Computed values

ZnMgTe₂ (space group Pmn2₁, orthorhombic) by HSE → calculated direct band gap 2.70 eV, calculated band gap with SOC 2.42 eV
Fe₄MnZnO₈ (space group F-43m, cubic) by HSE → calculated direct band gap 1.74 eV
orthorhombic lanthanum gallium oxide by HSE → calculated direct band gap 5.57 eV, calculated band gap with SOC 5.48 eV; vs experiment: band gap = 4.4 eV (orthorhombic perovskite)
ZnMg₂S₃ (space group Cmc2₁, orthorhombic) by HSE → calculated direct band gap 4.19 eV
AlZn₂AgS₄ (space group I-42m, tetragonal) by HSE → calculated direct band gap 3.10 eV
Tb₂H₄Se (space group R-3m, rhombohedral) by HSE (remark: 4f levels left out) → calculated direct band gap 2.17 eV
NbSnSrNaO₆ (space group F-43m, cubic) by HSEsol → calculated direct band gap 5.14 eV, calculated band gap with SOC 5.10 eV, ρ 5.55 g/cm3, energy above the convex hull of competing phases 17 meV/atom
CdHg₂S₃ (space group Cc, monoclinic) by HSE → calculated direct band gap 0.92 eV, calculated band gap with SOC 0.91 eV, ρ 6.54 g/cm3, energy above the convex hull of competing phases 2 meV/atom
BaY2S4 (space group Pnma) by r²SCAN → calculated direct band gap 2.16 eV
Ge(SeO3)2 (space group P21/c) by r²SCANh → calculated direct band gap 5.79 eV, calculated band gap with SOC 5.74 eV, ρ 4.28 g/cm3, energy above the convex hull of competing phases -54 meV/atom; vs experiment: band gap = 5.27 eV (powder, optical diffuse reflectance), density = 4.336 g/cm³ (α, monoclinic, single crystal, X-ray density from lattice parameters)
iridarsenite (IrAs2) (space group P21/c) by HSE → calculated direct band gap 1.58 eV
Al4SnO8 (space group C2/m) by HSE → calculated direct band gap 5.61 eV, ρ 4.30 g/cm3, energy above the convex hull of competing phases 31 meV/atom
Cd₄TeSe₃ (space group I-42m, tetragonal) by HSE → calculated direct band gap 1.47 eV
Mg₂TiO₄ (dimagnesium titanate) (space group P4₁22, tetragonal) by r²SCANh → calculated direct band gap 4.94 eV, ρ 3.58 g/cm3, energy above the convex hull of competing phases 5 meV/atom; vs experiment: density = 3.52 g/cm³ (tetragonal)
Mn₃TeO₆ (trimanganese tellurate) (space group R-3, rhombohedral) by HSE → calculated direct band gap 2.69 eV, ρ 5.33 g/cm3, energy above the convex hull of competing phases 15 meV/atom; vs experiment: density = 5.31 g/cm³ (Mg3TeO6 type, X-ray density)
SnZrF₆ (space group P2/c, monoclinic) by HSE → calculated direct band gap 5.03 eV
pseudowollastonite-type strontium metagermanate (space group C2/c, monoclinic) by HSE → calculated direct band gap 5.37 eV, calculated band gap with SOC 5.32 eV, ρ 4.30 g/cm3, energy above the convex hull of competing phases -57 meV/atom; vs experiment: band gap = 5.2 eV (optical transmission); SrGeO3 (cubic perovskite, Pm-3m): smallest direct gap = 3.5 eV; SrGeO3 (triclinic, P-1): density = 4.47 g/cm³ (direct density measurement)
YCs₃F₆ (space group I4/mmm, tetragonal) by HSE → calculated direct band gap 7.32 eV
Li₄GeO₄ (lithium orthogermanate) (space group Cmcm, orthorhombic) by HSE → calculated direct band gap 6.19 eV
As₂O₅ (arsenic anhydride) (space group P2₁2₁2₁, orthorhombic) by HSE → calculated direct band gap 3.94 eV
pyrochlore yttrium digermanate by r²SCAN+U → calculated direct band gap 4.29 eV
FeMgCa₃NaSi₄O₁₄ (space group P1, triclinic) by HSE → calculated direct band gap 4.63 eV
La3Zn3Ge2SbO14 (space group P321) by r²SCAN → calculated direct band gap 3.62 eV
InMgAgTe₃ (space group Cm, monoclinic) by HSE → calculated direct band gap 1.24 eV, calculated band gap with SOC 1.11 eV
NpAgSe₂ (space group P2₁/c, monoclinic) by HSE → calculated direct band gap 1.43 eV, calculated band gap with SOC 1.25 eV
Cd2GeSiAs4 (space group I-4) by r²SCAN+rVV10 → calculated direct band gap 0.63 eV
YSbSe₃ (space group R3m, rhombohedral) by HSE → calculated direct band gap 1.38 eV, calculated band gap with SOC 1.12 eV
CuLi₃S₂ (space group Ibam, orthorhombic) by HSE → calculated direct band gap 3.12 eV
CdCu₃O₄ (space group Pm-3n, cubic) by r²SCAN+U → calculated direct band gap 1.28 eV
AgPS (space group Pnma, orthorhombic) by r²SCANh → calculated direct band gap 1.02 eV, calculated band gap with SOC 0.87 eV, ρ 4.56 g/cm3, energy above the convex hull of competing phases 40 meV/atom
Mn₃OF₅ (space group Cmmm, orthorhombic) by HSE → calculated direct band gap 2.35 eV
EuBr2 (space group Pnnm) by HSE → calculated direct band gap 3.41 eV, calculated band gap with SOC 3.15 eV